DFT results

orthorhombic Pd₂GeSi (space group Pmn2₁), [001] axis strained by +1.5%, remaining dimensions unchanged by PBEsol → avg. NN distance r_NN 2.469 angstrom, shortest Si–neighbor distance in the first coordination shell 2.432 angstrom, d_max from Si to its first coordination shell 2.864 angstrom
orthorhombic Y₃BiO₄Se₂ (space group Amm2) by r²SCAN → CBM effective mass 0.93 m_0
TaSiC2 (space group Pmm2) by PET-MAD-S 1.6 (machine-learned potential) (remark: doubtful: it includes the strain energy of another functional's geometry) → formation enthalpy 0.4 eV atom⁻¹
LiAgS2 (space group Pnnm), +1.5% uniaxial strain along [001] by PBE0 → calculated smallest direct gap 2.203 eV
MgHg3S4 (space group Pm) by PBEsol → calculated E_gap 0.2 eV
monoclinic GaAl₃N₄ (space group Cm), (001) in-plane biaxial strain of -1% by PET-MAD-S 1.6 (machine-learned potential) → cell volume per atom 11 Å3/atom
tetragonal ScHfCu₂ (space group P4/mmm), [100] axis strained by +1%, remaining dimensions unchanged by MACE-MPA-0 (machine-learned potential) → lowest zone-centre optic mode frequency (negative when imaginary) 94.30 cm-1
tetragonal Co₄NiAl₅ (space group P4/m), (001) in-plane biaxial strain of -1.2% by PW91 → calculated E_gap 0.0 eV
monoclinic Ti₅SnAs₆ (space group C2/m) by AM05 → calculated E_gap 0.0 eV
γ-gallium selenide, (0001) in-plane biaxial strain of +2% by PBE+D3(BJ) → calculated smallest direct gap 0.327 eV; vs experiment: unstrained GaSe (R3m): band gap 2.01 eV (295 K, photoluminescence peak)
monoclinic PtPd₃Ge₂Si₂ (space group Pm) by PET-MAD-S 1.6 (machine-learned potential) → bulk modulus 141 GPa
orthorhombic Ba₂SrTi₃O₉ (space group Cmmm), uniaxially strained by -3.6% along [010] by PBE → CBM effective mass 0.59 m_0